DFT results

## Cd₂SnTe₄Tl₂ (#12)
DFT-HSE06 results
calculated band gap: 0.96 eV

## OTiZr₃ (#221)
DFT-HSE06 results
calculated band gap: 0.00 eV

## MoNbSi₄ (#12)
DFT-HSE06 results
calculated band gap: 0.00 eV

## Bi₂Mg₆N (#225)
r2SCAN+SOC results
calculated band gap: 0.00 eV

## BiNbO₄ (#88)
AM05 results
calculated band gap: 2.65 eV
experiment: BiNbO4 (phase not stated): band gap 2.6 eV

## MgAs2 (I4122), at 3 GPa
DFT-PBEsol results
calculated band gap: 0.74 eV

## Mg₂N₄TiZr (#10)
DFT-HSE06 results
calculated band gap: 1.59 eV

## Hg₂SeTe₂Zn (#119)
DFT-HSE06 results
calculated band gap: 0.45 eV

## As₂Ni₂Sr (#139)
OFR2 results
calculated band gap: 0.00 eV
experiment: band gap 0 eV (a metal, no gap)

## Al₂CdO₄ (#111)
HSEsol results
calculated band gap: 4.01 eV

## TiZnZr₄ (#123)
HSEsol results
calculated band gap: 0.00 eV

## InV₂ (#139), -1.5% [001] uniaxial strain
vdW-DF-cx results
calculated band gap: 0.00 eV

## GeS₆Sn₂ (#148)
GW (G0W0@r2SCAN) results
calculated band gap: 2.28 eV

## YAgGe (P63mc)
HSEsol results
calculated band gap: 0.00 eV

## SnSrZn (#194)
DFT-r2SCAN results
calculated band gap: 0.00 eV

## Mg₂SSe (#166)
MN15 results
calculated band gap: 4.77 eV

## SrCa2Te3 (P-3m1)
DFT-HSE06 results
calculated band gap: 2.35 eV

## Br₂ClInSr (#11), -1.2% (001) biaxial strain
DFT-HSE06 results
calculated band gap: 3.62 eV

## Y5Co4Cu (P4/mmm)
WC results
calculated band gap: 0.00 eV

## La2Ni2GeP (P-6m2)
DFT-HSE06 results
calculated band gap: 0.00 eV

## CeOSbTa (#129)
DFT-HSE06 results
calculated band gap: 0.00 eV

## orthorhombic CaGeO₃ perovskite, +1% strain along the [001] axis, no transverse cell relaxation
HISS results
calculated band gap: 4.71 eV

## F₆GeLiNa (#149)
DFT-HSE06 results
calculated band gap: 8.89 eV

## ZrS2 (R-3m)
evGW@r2SCAN results
calculated band gap: 2.08 eV
experiment: ZrS2 (1T, P-3m1): band gap 1.7 eV